Simulation summary

When CaZnF₄ [P2₁/c, #14] is calculated with r2SCAN meta-GGA, the convex hull distance ΔE_hull is 40 meV/atom, the cohesive energy per atom is 4.56 eV per atom and the density is 4.06 g/cm³. When RbTlGa2Br8 [R-3] is calculated with r2SCAN+rVV10, the convex hull distance ΔE_hull is 13 meV/atom, the cohesive energy per atom is 2.93 eV per atom, the density is 4.34 g/cm³ and the ΔEf with SOC is -1.153 eV per atom. We ran r2SCAN+rVV10 on AgCu₂ThCl₈ [P-1, #2] and found that its net magnetic moment μ is 0.00 μB per atom. We ran r2SCAN meta-GGA on SrSn₂F₆ [C2/c, #15] and found that its Sn–F nearest-neighbor distance is 2.05 Å and its Sr–F nearest-neighbor distance is 2.49 Å. When HgCr₂Se₄ [Fd-3m, #227] is calculated with r2SCAN meta-GGA, the fractional change in magnetic moment per fractional change in volume is 0.47 and the inverse volume compressibility is 72.4 GPa. Experimentally, it has a bulk modulus of 77.7 GPa (powder, high-pressure equation of state). We ran r2SCAN meta-GGA on Cr₄Rh₂Ir₃ [C2/m, #12] and found that its avg. Bader vol. (Cr) is 9.8 Å3, its avg. Bader vol. (Rh) is 15.4 Å3 and its avg. Bader vol. (Ir) is 17.6 Å3. We ran r2SCAN+rVV10 on Ba3O2Br2 [C2/m] and found that its Ba–O nearest-neighbor distance is 2.49 Å and its Ba–Br nearest-neighbor distance is 3.28 Å. We ran r2SCAN+U on Li₄NiMoO₆ [C2, #5] and found that its Mo–O nearest-neighbor distance is 1.92 Å, its Ni–O nearest-neighbor distance is 2.05 Å and its Li–O nearest-neighbor distance is 2.06 Å. We ran r2SCAN meta-GGA on Sr2CeNpN4 [P2/m] and found that its onset of opposite-spin states below the top of the valence band is 1.19 eV and its CBM offset between the two spin channels is 0.13 eV. When Hf₂FeZn [P4/mmm, #123] is calculated with r2SCAN meta-GGA, the μ_0M_s is 0.056 T and the spin polarization at the Fermi level is 16 %. When K₃LiPa₂S₆ [C2/m, #12] is calculated with r2SCAN+rVV10, the average K Bader charge is 0.80 e, the average Li Bader charge is 0.92 e, the average Pa Bader charge is 2.24 e and the average S Bader charge is -1.30 e. When HfRhBi [F-43m] is calculated with r2SCAN meta-GGA, the pressure coefficient of the band gap dE_g/dP is 56.8 meV/GPa, the calculated slope of Eg versus the natural logarithm of volume is -7.88 eV, the calculated direct-gap volume deformation potential aV is -7.88 eV and the inverse volume compressibility is 139 GPa. We ran r2SCAN meta-GGA on Sr₂ZnIn [Fm-3m, #225] and found that its Re(ε) at 633 nm is -4.3 and its optical dielectric constant (imaginary part, 633 nm) is 15. We ran r2SCAN meta-GGA on ZrRu₄Si₂ [Pnma, #62] and found that its avg. Bader vol. (Zr) is 12.4 Å3, its avg. Bader vol. (Ru) is 16.9 Å3 and its avg. Bader vol. (Si) is 10.2 Å3. We ran r2SCAN meta-GGA on ScZnGaSn [Pmmm, #47] and found that its Sc–Ga nearest-neighbor distance is 2.94 Å and its Zn–Sn nearest-neighbor distance is 2.94 Å. We ran r2SCAN meta-GGA on FeCuGe [P4/nmm, #129] and found that its imaginary part of the interband dielectric function at 3 eV is 14 and its imaginary part of the interband dielectric function at 5 eV is 9.5. When Sc₂HfRh [P4/mmm, #123] is calculated with r2SCAN meta-GGA, the calculated bandgap energy is 0.00 eV. When ZrMn₆Ga₂Sn₄ [P6/mmm, #191] is calculated with r2SCAN meta-GGA, the Zr 4d projected DOS at the Fermi level (states/eV per Zr atom) is 0.87, the Mn 3d projected DOS at the Fermi level (states/eV per Mn atom) is 0.59, the Ga 4s projected DOS at the Fermi level (states/eV per Ga atom) is 0.044, the Ga 4p projected DOS at the Fermi level (states/eV per Ga atom) is 0.58, the Sn 5s projected DOS at the Fermi level (states/eV per Sn atom) is 0.050 and the Sn 5p projected DOS at the Fermi level (states/eV per Sn atom) is 0.21. When ZrSnO₄ [I4₁/a, #88] is calculated with r2SCAN meta-GGA, the principal EFG component Vzz at the Zr site is 2.91 ×10²¹ V/m², the EFG asymmetry parameter η at the Zr site is 0.00, the absolute value of eQV_zz/h at the zirconium nucleus is 12.4 MHz, the highest zero-field quadrupole resonance frequency of the Zr nuclei is 3.71 MHz, the principal EFG component Vzz at the Sn site is 11.4 ×10²¹ V/m² and the EFG asymmetry parameter η at the Sn site is 0.00. We ran r2SCAN+rVV10 on CsF·2H₂O [Pmc2₁, #26] and found that its c-axis hole mass mh,c is 6.2 m_0, its a-axis hole mass mh,a is 20 m_0 and its mh* along b is 27 m_0. When ScMgZn [P-62m] is calculated with r2SCAN meta-GGA, the intensity reflection coefficient at 450 nm is 53 %, the intensity reflection coefficient at 550 nm is 62 %, the intensity reflection coefficient at 633 nm is 66 % and the intensity reflection coefficient at 650 nm is 66 %. We ran r2SCAN+rVV10 on Ba₄In₂Se₂S₅ [P4/mbm, #127] and found that its avg. Bader vol. (Ba) is 26.6 Å3, its avg. Bader vol. (In) is 18.7 Å3, its avg. Bader vol. (Se) is 37.4 Å3 and its avg. Bader vol. (S) is 30.3 Å3. When Sr3Ag8In3 [Immm] is calculated with r2SCAN meta-GGA, the imaginary part of the interband dielectric function at 3 eV is 4.5 and the imaginary part of the interband dielectric function at 5 eV is 3.5. When CsCuCl₆ [P-1, #2] is calculated with r2SCAN+rVV10 shifted to the HSE06 gap, the calculated absorption edge offset above Eg is 0.21 eV, the absorption threshold for vertical transitions at α = 10 μm⁻¹ is 2.00 eV and the ideal solar conversion efficiency of a 0.5 micron thick PV cell without phonon-assisted absorption is 17.8 %.